DFT results

DFT-HSE06 run on Ag2ScSr in #123 finished: mean Fermi velocity = 4.905 10⁵ m/s
MGGAC run on Nb2CN in P3m1 (remark: doubtful) finished: mean Fermi velocity = 3.391 10⁵ m/s
DFT-r2SCAN run on Sn2Ag in #225, ε_biax = -1.6% in the (111) plane (remark: doubtful) finished: mean Fermi velocity = 10.99 10⁵ m/s, energy relative to the unstrained cell = -3.103 meV/atom
DFT (LDA) run on In2Se in #164, at the lattice parameters of In2Te (remark: doubtful) finished: mean Fermi velocity = 7.596 10⁵ m/s
DFT-PBEsol run on ZnAu2Pt in #99, at the lattice parameters of NiAu2Zn (remark: doubtful: two programs disagree under PBEsol) finished: mean Fermi velocity = 10.20 10⁵ m/s
WC run on RuLa in #221 (remark: doubtful) finished: mean Fermi velocity = 5.786 10⁵ m/s
HSEsol run on SnTi3 in #221, under uniaxial strain of +1% in the [111] direction, other dimensions fixed (remark: doubtful) finished: mean Fermi velocity = 2.206 10⁵ m/s
DFT-HSE06 run on NaSrBa2 in #216 (remark: doubtful) finished: mean Fermi velocity = 3.246 10⁵ m/s
DFT (LDA) run on hcp Ca finished: mean Fermi velocity = 2.755 10⁵ m/s, shear modulus (Hill average) = 10.25 GPa, Young's modulus (Hill average) = 26.16 GPa, energy relative to the fcc structure = -0.58 meV/atom, Poisson's ratio (Hill average) = 0.277, longitudinal speed of sound in a polycrystal = 4.371 km/s [expt.: Ca (Fm-3m): shear modulus = 8 GPa, Poisson's ratio = 0.31 (polycrystal, 295 K); Ca (fcc (A1), Fm-3m): longitudinal speed of sound = 4180 m/s (348 K); Ca (fcc, Fm-3m): Young's modulus = 21 GPa]
MS0 run on CdZnPtRh in #47, at the lattice parameters of RhPtZnIn (remark: doubtful) finished: mean Fermi velocity = 5.865 10⁵ m/s
WC run on PtW in #51, at the lattice parameters of VPt finished: mean Fermi velocity = 4.204 10⁵ m/s
HISS+SOC run on CaSrBa2 in #216 (remark: doubtful) finished: mean Fermi velocity = 2.520 10⁵ m/s
OFR2 run on LaZn2Ca in #225 (remark: doubtful) finished: mean Fermi velocity = 4.488 10⁵ m/s
BLYP run on V in #229, ε_[111] = +0.75%, uniaxial finished: mean Fermi velocity = 3.720 10⁵ m/s, Drude plasma energy (mean over directions) = 7.941 eV, Drude plasma energy (in the basal plane) = 7.933 eV, Drude plasma energy (along c) = 7.956 eV, resistivity times mean free path, ρλ (mean over directions) = 3.511 10⁻¹⁶ Ω m², resistivity times mean free path, ρλ (in the basal plane) = 3.522 10⁻¹⁶ Ω m² [expt.: unstrained V (Im-3m): plasma energy = 5.2 eV, plasma energy = 5.29 eV (from infrared Drude fit, optical)]
DFT-HSE06 run on AlCu2Mo in #10, at the lattice parameters of TiCu2Al (remark: doubtful) finished: mean Fermi velocity = 4.283 10⁵ m/s
DFT-HSE06 run on CuNb in #63 (remark: doubtful) finished: mean Fermi velocity = 4.603 10⁵ m/s